crystal & symmetry & system & theory & remark & calculated band gap [eV] & measured \\
\hline
Bi₂I₄O₁₃ & P2₁2₁2₁ & - & r2SCAN0 & - & 5.7 & - \\
brown phase CuNd₂BaO₅ & - & - & HSEsol & 4f levels left out & 3.5 & - \\
In₂Na₂GeS₆ & Cc & at the r2SCAN+rVV10 geometry & evGW0 & - & 4.3 & band gap = 3.17 eV (powder, 298 K, UV-vis diffuse reflectance) \\
CsNO3 & P31 & - & HSEsol & - & 5.6 & - \\
In₂BaO₄ & P2₁/c & at the r²SCAN equilibrium geometry & G₀W₀@HSE06 & - & 3.5 & band gap = 2.8 eV (monoclinic, powder, diffuse reflectance) \\
tetragonal spinel Mn₂ZnO₄ & - & - & HSE06+D3 & - & 3.0 & band gap = 1.7 eV (spinel, p-type) \\
Al2SiO4(OH)2 & Pnma & - & r2SCANh & - & 7.4 & - \\
tetragonal TiPbO₃ & - & at the r²SCAN equilibrium geometry & B3LYP & it relaxed far from the starting structure & 3.4 & - \\
NiPS3 & C2/m & - & r2SCANh & - & 2.8 & band gap = 1.6 eV \\
KYTe₂O₆ & Pnma & - & r2SCANh & - & 4.2 & - \\
α-Cd₃P₂ & - & - & r2SCAN0 & - & 1.6 & band gap = 0.5 eV (tetragonal, approximate value) \\
rhombohedral CsGeI₃ & - & at the r2SCAN+rVV10 geometry & DD-r2SCANH with spin-orbit coupling & - & 1.2 & band gap = 1.6 eV \\
calcite-type FeBO3 & R-3c & on the r2SCAN+U structure & LC-ωPBE & - & 9.1 & - \\
SbF₃ & Ama2 & - & LDA & - & 4.5 & optical gap = 4.3 eV (UV-vis-NIR absorption edge) \\
ordered In₀.₅Al₀.₅P & I-42d & at the r²SCAN equilibrium geometry & QSGW & - & 2.8 & In0.5Al0.5P (alloy, F-43m): smallest direct gap = 2.61 eV (film, 6e+17 carriers per cm³, p-type cladding layer in laser structure, photoreflectance) \\
FeSi-type RuGe & - & - & PBE0 & - & 1.3 & band gap = 0.15 eV (B20 cubic, ceramic, electrical resistivity) \\
chalcopyrite ZnGeAs₂ & I-42d & at the r²SCAN equilibrium geometry & G₀W₀@r2SCAN, plus r2SCAN's shift by spin-orbit coupling & - & 0.9 & band gap = 1.15 eV (chalcopyrite, at Γ) \\
MoNa₃O₄Cl & P4/nmm & at the r²SCAN equilibrium geometry & QSGW & - & 8.8 & - \\
tetragonal BaC₂ & I4/mmm & - & GGA-PBEsol & - & 1.4 & - \\
ZnSb2O6 & P42/mnm & - & HSE06+D3 & - & 3.1 & optical gap = 3.38 eV (the weak onset of a forbidden direct transition, at an unstated temperature, from a Tauc plot, on a single crystal) \\
scheelite-type NaIO₄ & I4₁/a & - & HSE06 & - & 4.1 & - \\
Cs2AgInCl6 double perovskite & Fm-3m & on the r2SCAN+rVV10 structure & HISS & - & 3.0 & - \\
kesterite-type SnZnCu₂S₄ & - & - & HSE06, corrected for spin-orbit coupling & - & 1.4 & - \\